Calculated properties

Cr2NiAu in P4/mmm / LDA / density of states within about 0.4 eV of the Fermi level: 1.065 states/eV per atom / shear modulus (Hill average): 116.7 GPa / Young's modulus (Hill average): 296.6 GPa / highest zone-centre vibration of the computed cell: 308.6 cm⁻¹ / largest spin moment on one atom: 1.645 μB / magnetocrystalline anisotropy (positive for an easy axis): 0.097 meV/atom
TiAg in P4/mmm / HSE06 / density of states within about 0.4 eV of the Fermi level: 0.956 states/eV per atom
niobium diselenide (NbSe2) in P63/mmc, ε_[1-100] = +1.5%, uniaxial / r2SCAN+D3(BJ) / density of states within about 0.4 eV of the Fermi level: 0.605 states/eV per atom / energy relative to the unstrained cell: 1.753 meV/atom / uniaxial stress, positive in tension: 1.887 GPa
Al5Ag in Pmma / WC / density of states within about 0.4 eV of the Fermi level: 0.358 states/eV per atom
La2IrIn8 in P4/mmm / LDA / density of states within about 0.4 eV of the Fermi level: 0.432 states/eV per atom
Sr2LaMn2O7 in I4mm, spins alternating (100) planes / r2SCAN / density of states within about 0.4 eV of the Fermi level: 0.091 states/eV per atom / largest spin moment on one atom: 3.317 μB / energy relative to the ferromagnetic start: 1.72 meV per Mn atom [measured: Sr2LaMn2O7 (bilayer Ruddlesden-Popper, tetragonal, type-A AFM, I4/mmm): ordered moment = 2.63 μB (for Mn, 20 K, single crystal neutron diffraction)]
Ba3HfZr2As6 in C2/m / PBEsol / density of states within about 0.4 eV of the Fermi level: 0.229 states/eV per atom / shear modulus (Hill average): 39.28 GPa / Young's modulus (Hill average): 99.15 GPa / Poisson's ratio (Hill average): 0.262 / longitudinal speed of sound in a polycrystal: 4.305 km/s / transverse speed of sound in a polycrystal: 2.445 km/s
HfV in Pm-3m, noncollinear tetrahedral spin configuration / LDA / density of states within about 0.4 eV of the Fermi level: 1.612 states/eV per atom / largest spin moment on one atom: 1.284 μB
Zr4S6SeTe in P3m1 / MS-B86bl / density of states within about 0.4 eV of the Fermi level: 0.235 states/eV per atom
Ba3Sc2HfO9 in P-3m1, (0001) in-plane biaxial strain of +1% / r2SCAN / density of states within about 0.4 eV of the Fermi level: 0.803 states/eV per atom / energy relative to the unstrained cell: 1.961 meV/atom / mean in-plane stress, positive in tension: 2.366 GPa
Ta4CoNi3Si4 in Pmm2 / vdW-DF2 / density of states within about 0.4 eV of the Fermi level: 0.443 states/eV per atom
CuSn3O4 in P4mm, (001) in-plane biaxial strain of +2% / v2-sregTM / density of states within about 0.4 eV of the Fermi level: 0.246 states/eV per atom